| Compound | Symmetry | System | lab value | Method | Remark | Result |
|---|---|---|---|---|---|---|
| MnFe2Ni9 | P4/mmm | -1% biaxial strain in the (001) plane | - | DFT (PBE) | - | net magnetization 1.19 μB per atom |
| Nb3Hf5N8 | P2/m, monoclinic | uniaxial [100] strain of -1% | - | DFT (PBE) | - | lattice parameter along the a axis 6.363 Å; length of lattice vector b 4.489 Å; unit-cell edge length c 7.088 Å; theoretical density 11.76 g/cc; nearest-neighbor distance averaged over all atoms 2.211 Å; minimum first-shell distance around N 2.181 Å |
| SiC | P3m1 | - | SiC (6H, P63mc): hole mass 1 m_e (p-type, Hall measurements) | PBE+D3(BJ) | - | reciprocal of the direction-averaged inverse hole effective mass 0.569 m_e |
| CaF2 | Fm-3m | - | smallest direct gap 12.1 eV (far-UV reflectance) | HSE06@PBE | - | calculated minimum direct band gap 9.798 eV |
| rock-salt BaSe | Fm-3m | +1.5% biaxial strain in the (001) plane | - | DFT (PBEsol) | - | ΔE vs. the undeformed cell 4.747 meV per atom; avg. in-plane stress (+ = tension) 1.388 GPa |
| SnMgCSe | R3m, rhombohedral | uniaxial [11-20] strain of -2.4% | - | MACE-MPA-0 (machine-learned potential) | without LO-TO splitting | highest phonon wavenumber at q = 0 (without LO–TO splitting) 584 1/cm |
| In4Sb3P | P-43m, cubic | uniaxial [110] strain of +1.5% | - | DFT-LDA | - | volume 31.3 Å^3/atom |
| Nb2TaC3 | R32, rhombohedral | - | - | DFT (PBEsol) | - | lattice parameter along the a axis 5.240 Å; unit-cell edge length c 8.579 Å; theoretical density 9.837 g/cc; nearest-neighbor distance averaged over all atoms 2.253 Å; minimum first-shell distance around Nb 2.253 Å; maximum first-shell Nb–neighbour separation r_max 2.265 Å |